Computed values

Calculations on silver(I) chloride (AgCl) in P6_3mc with DFT-PBE (remark: without LO-TO splitting) yield a highest optical phonon frequency at Γ of 190 1/cm. Experiment gives AgCl (Fm-3m) a highest zone-centre phonon of 119 cm⁻¹ (25 K, far-infrared reflection).

With PET-MAD-S 1.6 (machine-learned potential), we obtain for tetratantalum hafnium pentacarbide (HfTa4C5) in C2/m (remark: without LO-TO splitting) a highest optical phonon frequency at Γ of 629 1/cm.

Calculations on cubic lanthanum aluminum oxide in Pm-3m (under uniaxial strain of +1% in the [110] direction) with PET-OMAD-S (machine-learned potential) (remark: without LO-TO splitting) yield a highest optical phonon frequency at Γ of 660 1/cm.

Calculations on Rb4Br3Cl in Im-3m (in the Cs4Br3Cl lattice) with DFT-PBEsol (remark: without LO-TO splitting) yield a highest optical phonon frequency at Γ of 77 1/cm.

With PET-OMat-S (machine-learned potential), we obtain for CoNi3GeSi3 in Pm (remark: without LO-TO splitting) a highest optical phonon frequency at Γ of 401 1/cm.

Calculations on Al4PAs2Sb in Pm (under biaxial strain of -2.25% in the (010) plane) with PET-OMAD-S (machine-learned potential) (remark: without LO-TO splitting) yield a highest optical phonon frequency at Γ of 429 1/cm.

With MACE-MPA-0 (machine-learned potential), we obtain for RbScCuN2 in P-4m2 (remark: without LO-TO splitting) a highest optical phonon frequency at Γ of 474 1/cm.

With DFT-PBE, we obtain for CaMg2Sb2 in P-3m1 (under uniaxial strain of +1.2% in the [1-100] direction) (remark: without LO-TO splitting) a highest optical phonon frequency at Γ of 239 1/cm.